Q: What does r²SCAN+rVV10 give for Cu2KTe2 [Pnnm]?
A: The atomic volume is 29.2 Å^3/atom.

Task: estimate the r²SCAN+rVV10 result for Cu2MnSiSe4 [Pc].
Answer: atomic volume 21.4 Å^3/atom

Task: estimate the r²SCANh result for Lu2Sr2O5 [Cmcm].
Answer: atomic volume 14.8 Å^3/atom

Q: What does r2SCAN give for U2Mn3Si [P63/mmc]?
A: The atomic volume is 15.7 Å^3/atom.

Task: estimate the r2SCAN result for Al4NiScSi2 [R-3m].
Answer: atomic volume 17.1 Å^3/atom

Q: What does r²SCAN+U give for U2MnO6 [P42/mnm]?
A: The atomic volume is 14.2 Å^3/atom.

Q: What does r²SCANh give for BC4N [P3m1]?
A: The atomic volume is 5.7 Å^3/atom.

Q: What does PBE give for VTiSc3Si4 [P21]?
A: The atomic volume is 16.7 Å^3/atom.

Task: estimate the r²SCAN+rVV10 result for MnTl3Br5 [C2/c].
Answer: atomic volume 29.8 Å^3/atom

Q: What does r2SCAN give for RbAuF4 [C2/m]?
A: The atomic volume is 19.9 Å^3/atom.
In the lab, RbAuF4 (I4/mcm) shows a volume of 18.86 Å³/atom (diffraction).

Task: estimate the r²SCAN+D4 result for Ag2S [P4212].
Answer: atomic volume 20.9 Å^3/atom
As measured, Ag2S (P21/c) has a volume of 17.97 Å³/atom (diffraction).

Task: estimate the r2SCAN result for Ca2Al3As3S2 [Pmn21].
Answer: atomic volume 23.3 Å^3/atom

Task: estimate the r²SCAN+D3 result for NaOH [Amm2].
Answer: atomic volume 9.2 Å^3/atom
Experiment gives NaOH (P21/m) a volume of 10.98 Å³/atom (diffraction).

Task: estimate the r²SCAN+U result for CrPbKF6 [F-43m].
Answer: atomic volume 13.9 Å^3/atom

Q: What does r2SCAN give for ZrSrN2 [I-42d]?
A: The atomic volume is 17.8 Å^3/atom.

Task: estimate the r²SCAN+rVV10 result for TiAl2O5 [P-1].
Answer: atomic volume 9.3 Å^3/atom